## YZrPb [P4/nmm]
r2SCAN results
mean atomic volume: 26.9 Å3/atom

## SmMnB4 [Pbam]
r2SCAN results
mean atomic volume: 10.2 Å3/atom
experimental value: volume 10.02 Å³/atom (diffraction)

## SrAu₃Zn [I4mm]
r2SCAN results
mean atomic volume: 22.1 Å3/atom

## Nb₂Mo₃ [P4/mmm]
r2SCAN results
mean atomic volume: 16.5 Å3/atom

## IrPtGa₂ [P4/mmm]
r2SCAN results
mean atomic volume: 14.4 Å3/atom

## Ce₂Co₁₂P₇ [P-6]
r2SCAN results
mean atomic volume: 12.1 Å3/atom

## La₃IrZn [Fmmm]
r2SCAN results
mean atomic volume: 26.8 Å3/atom

## KGaOS [Pmc2₁]
r2SCAN results
mean atomic volume: 21.5 Å3/atom

## Ba₂MgCu₃Sn₄ [P-4m2]
r2SCAN results
mean atomic volume: 24.7 Å3/atom

## In₄ICl₃ [Cmmm]
r²SCAN+rVV10 results
mean atomic volume: 33.7 Å3/atom

## MgHfIrGa [F-43m]
r2SCAN results
mean atomic volume: 16.7 Å3/atom

## ScPuBr5 [P21/m]
r²SCAN+rVV10 results
mean atomic volume: 28.2 Å3/atom

## Sc₆Ir₅ [Immm]
r2SCAN results
mean atomic volume: 17.8 Å3/atom

## LiPd₂Au₅ [I4/mmm]
r2SCAN results
mean atomic volume: 16.4 Å3/atom

## Zr₃TiN [Pm-3m]
r2SCAN results
mean atomic volume: 18.3 Å3/atom

## La6Ag2N [P21/c]
r2SCAN results
mean atomic volume: 30.2 Å3/atom

## C10H16Br6In2P2 [Pm]
r²SCAN+rVV10 results
mean atomic volume: 16.1 Å3/atom
experimental value: volume 16.33 Å³/atom (120 K, diffraction)

## CaMo₅O₈ [P2₁/c]
r²SCAN+U results
mean atomic volume: 12.7 Å3/atom

## Rh₂Pt [Immm]
r2SCAN results
mean atomic volume: 14.2 Å3/atom

## GdRhO3 [Pnma]
r2SCAN results
mean atomic volume: 11.7 Å3/atom

## MnCrSe4 [P2/m]
r²SCAN+rVV10 results
mean atomic volume: 20.5 Å3/atom

## RhIn₆Bi₂ [P-62m]
r²SCAN+rVV10 results
mean atomic volume: 25.5 Å3/atom

## ZrTi₃As₄ [P3m1]
r2SCAN results
mean atomic volume: 18.1 Å3/atom

## CuPaSn₂S₅ [Cmc2₁]
r²SCAN+rVV10 results
mean atomic volume: 23.5 Å3/atom

## Ti₂FeP [P2₁/m]
r2SCAN results
mean atomic volume: 14.1 Å3/atom

## La6SbTe3S2 [C2/m]
r²SCAN+rVV10 results
mean atomic volume: 31.0 Å3/atom

## Ir2MnAl [P4/mmm]
r2SCAN results
mean atomic volume: 13.7 Å3/atom

## Ba₂MgPtAu [P4/nmm]
r2SCAN results
mean atomic volume: 31.8 Å3/atom

## Sr₂ScRh₄Sn₃ [P-4m2]
r2SCAN results
mean atomic volume: 22.1 Å3/atom

## Co2Ni [Immm]
r2SCAN results
mean atomic volume: 10.6 Å3/atom

## La4Rh3 [R-3m]
r2SCAN results
mean atomic volume: 25.8 Å3/atom
experimental value: La4Rh3 (I-43d): volume 25.70 Å³/atom (diffraction)

## In₃Ga₂ [P4/mbm]
r2SCAN results
mean atomic volume: 23.4 Å3/atom